DFT results

Q: What does HSE12s give for Au$_{2}$LaP$_{2}$Sr (P$\bar{3}$m1, trigonal)?
A: The theoretical energy gap is 0.00 eV.

Task: estimate the optPBE-vdW result for Li$_{2}$NbO$_{6}$P (R$\bar{3}$, rhombohedral).
Answer: atomic volume 9.1 Å³/atom

Q: What does DFT-PBEsol give for CdHgMgSe$_{3}$ (P$\bar{4}$m2, tetragonal)?
A: The incompressibility is 50 GPa.

Task: estimate the DFT-r2SCAN result for BrF$_{2}$Rb (P6$_{3}$/mmc, hexagonal).
Answer: a-axis length 4.609 Å, lattice constant c 11.75 Å, volumetric mass density 3.124 g/cm3, avg. NN distance r$_{NN}$ 2.190 Å, minimum first-shell coordination distance d$_{min}$ of Br 1.977 Å and longest Br–X distance (X = first-shell neighbor) 1.977 Å

Q: What does DFT-PBEsol give for NaS$_{2}$TlZn (C2/m, monoclinic)?
A: The atomic volume is 23.4 Å³/atom.

Q: What does HISS+SOC give for LaNiBi (F-43m)?
A: The electron effective mass is 0.42 m0.

Task: estimate the WC result for NbCuRhAl (P4mm).
Answer: N(E) within ~0.2 eV of E$_{F}$ 0.635 states/eV per atom and Fermi velocity averaged over the Fermi surface 3.935 10⁵ m/s

Q: What does PET-MAD-S 1.6 (machine-learned potential) give for C$_{2}$HfSi (P6$_{3}$mc, hexagonal) (at p = 2.5 GPa)?
A: The atomic volume is 12.9 Å³/atom.

Task: estimate the TPSS result for Cu$_{2}$Mg$_{3}$Rh (P4/mmm, tetragonal).
Answer: theoretical energy gap 0.00 eV

Task: estimate the DFT-HSE06 result for Co$_{4}$MoTa (F$\bar{4}$3m, cubic) (with the lattice vectors of HfMoCo$_{4}$).
Answer: total magnetic moment per atom 1.34 μB per atom

Q: What does MACE-MPA-0 (machine-learned potential) give for MoNbRuZr (F$\bar{4}$3m, cubic) (remark: without LO-TO splitting)?
A: The highest optical phonon frequency at Γ is 214 cm-1.

Q: What does rSCAN give for VPd2Au (P4/mmm) (-1.5% uniaxial strain along [100])?
A: The N(E) within ~0.2 eV of E$_{F}$ is 0.832 states/eV per atom and the Fermi velocity averaged over the Fermi surface is 4.350 10⁵ m/s.

Task: estimate the WC result for PtV (P4/nmm, tetragonal).
Answer: N(E) within ~0.4 eV of E$_{F}$ 0.910 states/eV per atom

Q: What does DFT-PBEsol give for Hf$_{6}$NiPt (Pm$\bar{3}$, cubic)?
A: The atomic volume is 18.7 Å³/atom.

Task: estimate the DFT-r2SCAN result for rock-salt ZnO (Fm-3m) (+1.5% uniaxial strain along [001]).
Answer: atomic volume 9.8 Å³/atom
In the lab, unstrained ZnO (P63mc) shows a volume of 11.80 Å³/atom (diffraction).

Task: estimate the CHGNet 0.3.0 (machine-learned potential) result for AlGa$_{3}$Ge$_{4}$Pt$_{4}$ (P$\bar{4}$3m, cubic) (uniaxial strain ∥ [001]: +1%).
Answer: lowest ω$_{opt}$(Γ) (< 0 if imaginary) -63.42 cm-1